First-principles data

Compound & Symmetry & Case & Method & Remark & Result & experiment \\
\hline
ZnMoN$_2$ & P6$_3$mc, No. 186 & (11$\bar{2}$0) facet, 7.2 Å film & r²SCAN & - & VBM depth below vacuum 3.99 eV & - \\
ZnGeSbAs & I2$_1$2$_1$2$_1$, No. 24 & - & LDA & - & theoretical VBM–CBM gap 0.00 eV & - \\
AgAu8Cu6 & R-3 & - & PET-MAD-S 1.6 (machine-learned potential) & - & Voigt–Reuss–Hill shear modulus 23.65 GPa; VRH-averaged elastic modulus E 66.34 GPa; maximum phonon frequency at Γ (simulation cell) 205.2 cm⁻¹; enthalpy of mixing ΔH$_{mix}$ from the P$\bar{3}$m1 end members Au$_3$Cu$_2$ and Ag$_3$Cu$_2$ -9.149 meV/atom; VRH Poisson's ratio 0.403; polycrystalline longitudinal sound velocity 3.232 km/s & - \\
YCuSe2 & P3m1 & - & HSE06 & - & mean atomic volume 23.3 A^3/atom & - \\
La$_6$SbBiAs$_4$ & C2, No. 5 & - & PET-OMAD-S (machine-learned potential) & - & mean atomic volume 30.9 A^3/atom & - \\
Ag2AsS3 & Imm2 & (010) surface, 17.1 Å film & r²SCAN+D3(BJ)-ATM & doubtful: it includes the strain energy of another functional's geometry & γ$_{surf}$ 0.36 J m-2 & - \\
tin(II) sulfide & I4/m, No. 87 & (100) facet, 11.1 Å film & MS0 & - & E$_{vac}$ − E$_{CBM}$ 3.73 eV & SnS (orthorhombic (GeS-type, Pnma)): electron affinity = 3.78 eV ((100) face, photoemission plus optical absorption) \\
Ca$_3$Mg$_3$In$_2$Ga & P$\bar{6}$2m, No. 189 & - & r²SCAN & - & formation energy from the elements -0.42 eV/atom & - \\
ScCr$_2$Te$_4$ & C2/m, No. 12 & (010) facet, 9.9 Å film & r²SCAN & - & vacuum work function 4.85 eV & - \\
HfPd6Al & P4/mmm & Sc substituting for Hf, 1 in 4 & HSE06 & - & energy of substitution 0.28 eV & - \\
Y4AgIn & P4/mmm & - & PET-OMat-S (machine-learned potential) & - & c$_{44}$ 40.83 GPa; VRH Poisson's ratio 0.278; polycrystalline longitudinal sound velocity 3.805 km/s; S-wave velocity of the polycrystalline material 2.109 km/s; θ$_D$ from elastic constants 229.9 K & - \\
HfZrS$_2$Se$_2$ & C2/m, No. 12 & two-dimensional (2D) nanosheet, 1 layer & SCAN+rVV10 & - & VBM depth below vacuum 6.23 eV & - \\